First-principles data

Crystal  Space group  Theory  Volume per atom [Å^3/atom]  experiment
ZnCsBr3  C2/m  GGA-PBEsol  35.0  -
HgCd2S3  Cmc21  PET-OMat-S (machine-learned potential)  26.4  -
Zn4PdPt  C2/m  PET-OMat-S (machine-learned potential)  14.6  -
CrTl2FCl3  Immm  r2SCAN meta-GGA  24.6  -
MoKCs2Br4Cl2  I4/mmm  MACE-MPA-0+D3(BJ) (machine-learned potential)  35.3  -
CdAt2  R-3m  rVV10  39.4  -
Ni2PtRu3  Pmma  r2SCAN meta-GGA  12.9  -
NbCa2N3  C2/c  PET-OMat-S (machine-learned potential)  15.7  -
Ga2AlB3N6  P31m  GGA-PBEsol  8.4  -
SiSn  C2  GGA-PBEsol  26.4  -
ordered InAs0.4Sb0.6  C2/m  MACE-MPA-0 (machine-learned potential)  26.6  -
AgCu2Sn4  R-3m  r2SCAN meta-GGA  21.4  -
Pb6S5Se  C2/m  GGA-PBEsol  26.2  -
AgCu8  R-3  PET-MAD-S 1.6 (machine-learned potential)  12.2  -
Sn3GaTi2  Pm  MACE-MPA-0 (machine-learned potential)  19.6  -
AlWO4  P21/c  GGA-PBEsol  10.1  AlWO4 (C2/m): volume = 9.78 Å³/atom (diffraction)
Ta5Ni8  R-3m  MACE-MPA-0 (machine-learned potential)  13.6  -
Ag2HgGeTeSSe2  P1  GGA-PBEsol  26.1  -
HgNaSe  C2/m  HSE06 hybrid DFT  30.8  -
Ag3SbS2Se2  P1  PET-MAD-S 1.6 (machine-learned potential)  25.7  -
TiWMoCo5  Amm2  GGA-PBEsol  11.9  -
CaZnTa2N2O4  I-42m  HSE06 hybrid DFT  11.7  -
AlRbSbH  R3m  HSE06 hybrid DFT  27.6  -
RuW5Ta6  Immm  GGA-PBEsol  16.3  -
HfIrSn  Pnma  r2SCAN meta-GGA  19.3  -
ordered PbSnSe0.5STe0.5  Amm2  rVV10  28.9  -
La3Cu  Pnma  MACE-MPA-0 (machine-learned potential)  31.2  -
Zn3Cd3SnGe5As12  P1  MACE-MPA-0 (machine-learned potential)  25.4  -
TaNi4P2  P42/mnm  GGA-PBEsol  11.4  -
Ag2V2Hf  Cmcm  GGA-PBEsol  16.2  -
KTlCdSiS4  I222  SevenNet-l3i5+D3(BJ) (machine-learned potential)  24.0  -
Ta2NbSe12I  P-421c  HISS  28.4  -